First-principles data

Formula & Symmetry & System & Theory & Remark & Result & observed \\
\hline
AgCsF₃ perovskite & #140 & ε_biax = +1.5% in the (001) plane & MACE-MPA-0 (machine-learned potential) & - & average volume per atom 18.9 Å³/atom & unstrained AgCsF3 (I4/mcm): volume = 17.94 Å³/atom (diffraction) \\
ScSi2NbO8 & I-4m2 & +1.2% biaxial strain in the (001) plane & PBE & doubtful & electron effective mass m* 2.14 m_e & - \\
CuAu-ordered AlGaN₂ & #115 & - & PBE & - & E_f -0.92 eV atom⁻¹ & - \\
NbTiHf₂N₄ & #47 & ε_biax = +1% in the (100) plane & PBEsol & - & average volume per atom 10.8 Å³/atom & - \\
MoSi₃C₄ & #156 & - & MACE-MPA-0 (machine-learned potential) & - & elastic tensor component C44 76.78 GPa & - \\
rock-salt CsF & #225 & ε_biax = +3% in the (001) plane & PBE & - & wavenumber of the lowest-lying optical phonon at the Brillouin zone centre (negative if imaginary) 69.27 cm^-1 & - \\
Al2B4N3As3 & P3m1 & on the lattice of Al2B4N3P3 & LDA & doubtful & mean density of states in a window of roughly ±0.4 eV centred on EF 0.298 states/eV per atom & - \\
Pt₂Co₃Fe₃ & #47 & uniaxial strain ε = +1.5% along [100] & PBEsol & - & magnetic moment per atom 1.76 μB per atom & - \\